DFT results

orthorhombic LaSeBr (Pnma); PBEsol; formation energy -2.05 eV/atom
tetragonal Ni3In4Sn (P4mm); PBEsol; formation energy -0.10 eV/atom
tetragonal SrMg2Hg2 (I4/mmm); MS-PBEl; formation energy -0.47 eV/atom
monoclinic Li2C2N2SeS (Pm); PBEsol+D3(BJ) (remark: doubtful: it includes the strain energy of another functional's geometry); formation energy -0.26 eV/atom
Li2ScInS4 (P2221); PBEsol; formation energy -1.26 eV/atom
hexagonal Ta4Ni3 (P6/mmm); HSE06; formation energy -0.14 eV/atom
monoclinic C4H4N8 (P21/c); r2SCAN+D3(BJ) (remark: doubtful: it includes the strain energy of another functional's geometry); formation energy 0.32 eV/atom
orthorhombic Fe2Co2Ni3 (Cmmm); r2SCAN+rVV10 (remark: doubtful: it includes the strain energy of another functional's geometry); formation energy -0.03 eV/atom
tetragonal MnAu9Ni2 (P4/mmm); PBEsol; formation energy 0.04 eV/atom
Cd4MgSe5 (I-4); MACE-MPA-0 (machine-learned potential); formation energy -0.76 eV/atom
tetragonal KMgBi (P4/nmm); PET-OMAD-S+D3(BJ) (machine-learned potential); formation energy -0.52 eV/atom
monoclinic Ag4SeF2 (P2/m); HSE06 (remark: doubtful: it includes the strain energy of another functional's geometry); formation energy -0.62 eV/atom
cubic SiS2 (Pa-3); RPA@r2SCAN; formation energy -0.33 eV/atom; vs measured: SiS2 (Ibam): formation enthalpy = -250 kJ/mol (298 K, thermochemical tables)
TaAg (Pm-3m); RPA@r2SCAN; formation energy 0.63 eV/atom
rhombohedral Ag8In3Sn (R3m); PET-MAD-S 1.6 (machine-learned potential); formation energy 0.06 eV/atom
trigonal CoPdAu2In (P3m1); PBEsol; formation energy 0.07 eV/atom
tetragonal CaAgTe2 (P4/mmm); SevenNet-l3i5 (machine-learned potential); formation energy -0.71 eV/atom
monoclinic TiSn2PtS8 (Cm); rev-vdW-DF2; formation energy -0.71 eV/atom
BiSbSe3 (P21/m); PBEsol; formation energy -0.28 eV/atom
MgNiGa (I4mm); HSE06 (remark: doubtful: it includes the strain energy of another functional's geometry); formation energy -0.31 eV/atom
trigonal Al3B3P4As2 (P3m1); MS2; formation energy -0.26 eV/atom
ZrNb2Al4 (I4/mmm); SevenNet-0 (machine-learned potential); formation energy -0.41 eV/atom
NiAgAl2 (Fm-3m); GAM; formation energy -0.19 eV/atom
tetragonal La2Ru3CoGa4 (P-4m2); optB88-vdW (remark: doubtful: it includes the strain energy of another functional's geometry); formation energy -0.44 eV/atom
VWRu2Ni4Si10 (C2); OFR2 (remark: doubtful: it includes the strain energy of another functional's geometry); formation energy -0.32 eV/atom
tetragonal MnCdZn2 (I4/mmm); MS-B86bl (remark: doubtful: it includes the strain energy of another functional's geometry); formation energy 0.06 eV/atom
BeSiN2 (Pca21); r2SCAN+rVV10 (remark: doubtful: it includes the strain energy of another functional's geometry); formation energy -1.39 eV/atom
Sn2S3Se (C2/m); r2SCAN+rVV10 (remark: doubtful: it includes the strain energy of another functional's geometry); formation energy -0.55 eV/atom
tetragonal YPd2Sn2 (I4/mmm); PBEsol; formation energy -0.70 eV/atom
rhombohedral TaCu (R-3m); PET-MAD-S 1.6 (machine-learned potential); formation energy 0.36 eV/atom
CuFeBr2I2 (P1); PBEsol; formation energy -0.45 eV/atom
Cd3Dy (Fm-3m); MACE-MPA-0 (machine-learned potential) (remark: not the ground state); formation energy -0.27 eV/atom